First-principles data

Cu2InAlS4 (I-42m, #121), uniaxial [001] strain of -4.5%, laterally clamped | PET-OMAD-S (machine-learned potential) (remark: without LO-TO splitting) | maximum zone-center phonon frequency (no LO-TO splitting): 471 1/cm
CF5NS2 (P-1, #2) | r2SCAN+D3(BJ) (remark: without LO-TO splitting) | maximum zone-center phonon frequency (no LO-TO splitting): 1975 1/cm
L12 Pt3Al, biaxial ε∥ = -1.6%, (110) plane | DFT-HSE06 (remark: without LO-TO splitting) | maximum zone-center phonon frequency (no LO-TO splitting): 233 1/cm
Zr2VMo (Fm-3m, #225) | DFT-PBEsol (remark: not the ground state; without LO-TO splitting) | maximum zone-center phonon frequency (no LO-TO splitting): 220 1/cm
Ba2Br5 (Ibam, #72) | DFT-PBEsol (remark: without LO-TO splitting) | maximum zone-center phonon frequency (no LO-TO splitting): 156 1/cm
Ba2CaB2O6 (R-3m, #166) | DFT-PBEsol (remark: without LO-TO splitting) | maximum zone-center phonon frequency (no LO-TO splitting): 1218 1/cm
Tl2PBi (I-42d, #122) | MACE-MPA-0 (machine-learned potential) (remark: without LO-TO splitting) | maximum zone-center phonon frequency (no LO-TO splitting): 246 1/cm
Ga2Al4PNAs4 (Cm, #8), sheared by +1.5% between the [001] and [010] axes | DFT-PBEsol (remark: without LO-TO splitting) | maximum zone-center phonon frequency (no LO-TO splitting): 607 1/cm
GaSnSe3 (P-31m, #162), biaxial ε∥ = +1.5%, (0001) plane | DFT (LDA) (remark: without LO-TO splitting) | maximum zone-center phonon frequency (no LO-TO splitting): 225 1/cm
CaAg3Ga (I4mm, #107), constrained to the BaAg3Ga lattice | PET-OMat-S (machine-learned potential) (remark: without LO-TO splitting) | maximum zone-center phonon frequency (no LO-TO splitting): 154 1/cm
AlBP2 (P-4m2, #115), constrained to the AlBAs2 lattice | DFT-HSE06 (remark: without LO-TO splitting) | maximum zone-center phonon frequency (no LO-TO splitting): 644 1/cm
In4Te3 (R-3m) | DFT-r2SCAN (remark: without LO-TO splitting) | maximum zone-center phonon frequency (no LO-TO splitting): 119 1/cm
Au3Zn2Al (Cmmm, #65), at 10 GPa | DFT-r2SCAN (remark: without LO-TO splitting) | maximum zone-center phonon frequency (no LO-TO splitting): 286 1/cm
AgGaGeSe4 (I-4, #82), uniaxial [100] strain of +2.4%, laterally clamped | DFT-PBEsol (remark: without LO-TO splitting) | maximum zone-center phonon frequency (no LO-TO splitting): 268 1/cm
RuPtO4 (Cmmm, #65), at 6 GPa | DFT-r2SCAN (remark: without LO-TO splitting) | maximum zone-center phonon frequency (no LO-TO splitting): 766 1/cm
Mo3WN2 (Pmm2), +1% uniaxial strain along [001] | DFT-HSE06 (remark: without LO-TO splitting) | maximum zone-center phonon frequency (no LO-TO splitting): 609 1/cm
boron monosulfide (BS) (Fmm2, #42) | rVV10 (remark: without LO-TO splitting) | maximum zone-center phonon frequency (no LO-TO splitting): 982 1/cm [experiment: BS (rhombohedral, gamma-GaS type, R-3m): highest zone-centre phonon 1047 cm⁻¹ (powder, 300 K, Raman spectroscopy)]
BaPdZn2Si (I4mm, #107) | DFT-HSE06 (remark: without LO-TO splitting) | maximum zone-center phonon frequency (no LO-TO splitting): 267 1/cm
Ag5In (P4/mmm, #123) | PET-OMAD-S (machine-learned potential) (remark: without LO-TO splitting) | maximum zone-center phonon frequency (no LO-TO splitting): 157 1/cm
Ta5NbC2N4 (Amm2) | MACE-MPA-0 (machine-learned potential) (remark: without LO-TO splitting) | maximum zone-center phonon frequency (no LO-TO splitting): 560 1/cm
YZr2N3 (P-3m1, #164) | HISS (remark: without LO-TO splitting) | maximum zone-center phonon frequency (no LO-TO splitting): 515 1/cm
C15 YbCo2, biaxial ε∥ = +3%, (001) plane | DFT-PBEsol (remark: doubtful; without LO-TO splitting) | maximum zone-center phonon frequency (no LO-TO splitting): 260 1/cm
TiV2Ru (F-43m, #216), at 3 GPa | PET-MAD-S 1.6 (machine-learned potential) (remark: without LO-TO splitting) | maximum zone-center phonon frequency (no LO-TO splitting): 281 1/cm
In2Ga2S3Se (R3m, #160), +2% (0001) biaxial strain, out-of-plane dimension fixed | HSE06+D3(BJ) (remark: without LO-TO splitting) | maximum zone-center phonon frequency (no LO-TO splitting): 322 1/cm